First-principles data

Calculations on magnesium dicarbide (I4/mmm) with GGA-PBE yield a static dielectric constant ε_0 of 31.

With PBEsol0, we obtain for Al2TiYO6 (I-42m) a maximum local spin moment of 0.757 μB.

With r2SCAN meta-GGA, we obtain for Cs2NiF4 (I4/mmm) a maximum local spin moment of 1.740 μB.

With HSE06 hybrid DFT, we obtain for SrFI (P6_3/mmc) a calculated band-gap energy of 4.8 eV.

In the lab, unstrained GaN (wurtzite, P63mc) shows a static permittivity of 8.9. With GGA-PBE, we obtain for wurtzite gallium mononitride (P6_3mc) (+3% (0001) biaxial strain, out-of-plane dimension fixed) (remark: doubtful) a static dielectric constant ε_0 of 12.

Experimentally, OsSi (P213) has a volume of 13.22 Å³/atom (diffraction). With DFT-LDA, we obtain for FeSi-type osmium monosilicide a volume of 13 Å³ per atom.

Calculations on BiInPt2 (Pmn2_1) with PET-OMAD-S (machine-learned potential) (remark: doubtful: it relaxed to a cell whose proportions differ from the given one's by over 8%) yield a lowest q = 0 optical phonon frequency ν_opt (minus sign if imaginary) of 53.23 1/cm.

Calculations on a two-dimensional crystal of ReMo2NbS8 with GGA-PBEsol yield an electron affinity (EA) of 4.5 eV.

Calculations on In2GaP3 (Imm2) with PET-OMAD-S (machine-learned potential) yield a lowest q = 0 optical phonon frequency ν_opt (minus sign if imaginary) of 64.37 1/cm.

As measured, unstrained GeTe (amorphous) has an optical gap of 0.7 eV (298 K, Tauc extrapolation, optical absorption). Calculations on cubic GeTe (Fm-3m) (-1.5% biaxial strain in the (001) plane) with GGA-PBE yield a calculated band-gap energy of 0.2 eV.

Measurements on unstrained Ta2NiS5 (orthorhombic layered, Cmcm) find a highest zone-centre phonon of 392.6 cm⁻¹ (single crystal, Raman spectroscopy). Calculations on tantalum nickel sulfide (Cmcm) ((010) biaxial strain, ε = -0.5%) with PBE+D3(BJ) (remark: without LO-TO splitting) yield a maximum zone-center phonon frequency (no LO-TO splitting) of 400 1/cm.

With PBE+D3(BJ), we obtain for GeSbSe (Pnna) ((001) biaxial strain, ε = +1.5%) a volume of 29 Å³ per atom.

With GGA-PBE, we obtain for RuTiBa2O6 (P4/mmm) (at 2 GPa) a volume of 13 Å³ per atom.

Calculations on VCu2KSe4 (Ama2) ((100) biaxial strain, ε = -3%) with GGA-PBEsol yield a hole effective mass (harmonic mean over directions) of 0.935 mₑ.

Experiment gives Fe (Fm-3m) a density of 7.65 g/cm³ (γ, fcc, high-temperature phase). With GGA-PBE, we obtain for austenite (elemental iron) (remark: not the ground state; doubtful) a mass per unit volume of 8.804 g/cc.

With GGA-PBEsol, we obtain for lithium chromite (C2/m) (remark: doubtful) a conduction-band effective mass of 1.58 mₑ.

With r2SCAN meta-GGA, we obtain for Hf2ZrWC4 (C2/m) (-1% biaxial strain in the (100) plane) a volume of 12 Å³ per atom.

Calculations on a two-dimensional crystal of Sn2STe (+1% in-plane biaxial strain) with GGA-PBEsol yield an electron affinity (EA) of 3.6 eV.

With WC, we obtain for GaFe3B (Pm-3m) (lattice fixed to that of Fe3GaN) an electronic DOS in a window of about ±0.2 eV centered on the Fermi energy of 0.795 states/eV per atom, a spin polarization near E_F of -51.12 % and a maximum local spin moment of 1.363 μB.

With PBE+U, we obtain for PtCoSr3O6 (Cc) a unit-cell edge length a of 9.421 Å, a b-axis length of 9.695 Å, a lattice parameter c of 6.744 Å and a lattice parameter β (conventional cell) of 92.20 degrees.

With PW91, we obtain for t-zirconium(IV) oxide (remark: doubtful) a hole effective mass (harmonic mean over directions) of 1.497 mₑ.

Calculations on MoAg (Cmmm) with GGA-PBE yield a volume of 17 Å³ per atom.

With PBE+D3(BJ), we obtain for Mo3ReS8 (P-6m2) an electronic DOS in a window of about ±0.4 eV centered on the Fermi energy of 0.257 states/eV per atom.

Calculations on mercury difluoride (Fm-3m) with GW (G₀W₀@PBE) yield a calculated band-gap energy of 2.3 eV.

Calculations on CuGaCl4 (C2/m) with rev-vdW-DF2 yield a calculated min. direct gap of 0.544 eV.

With SCAN, we obtain for NiCoHfSi2 (Cmme) (remark: doubtful: it includes the strain energy of another functional's geometry) a formation energy of -0.7 eV/atom.

With GGA-PBEsol, we obtain for AlScIn2O6 (R-3) a conduction-band effective mass of 0.33 mₑ.

When LiBO2 (P21/c) at ambient pressure is measured, the volume is 9.26 Å³/atom (diffraction). Calculations on lithium metaborate (P2_1/c) (at 2 GPa) with GGA-PBEsol yield a volume of 9 Å³ per atom.

With GGA-PBE, we obtain for Cd2SeS (Pmn2_1) ((001) biaxial strain, ε = +0.5%) (remark: doubtful) a hole effective mass (harmonic mean over directions) of 0.226 mₑ.

With rev-vdW-DF2, we obtain for Sn2CdGeO4 (Cm) (at 4.5 GPa) a conduction-band effective mass of 0.87 mₑ.

With GGA-PBE, we obtain for Rb3Cl2Br (P-6m2) (ε_[0001] = +1.2%, uniaxial) a strain-induced change in total energy of 0.396 meV/atom and a uniaxial stress (tension positive) of 0.305 GPa.

When InNi2 (P63/mmc) is measured, a = 4.189, c = 5.123 Å (diffraction). Calculations on hexagonal InNi2 with GGA-PBE yield a unit-cell edge length a of 4.320 Å, a lattice parameter c of 5.257 Å, a mass per unit volume of 9.077 g/cc and a mean distance to the closest neighbouring atom of 2.539 Å.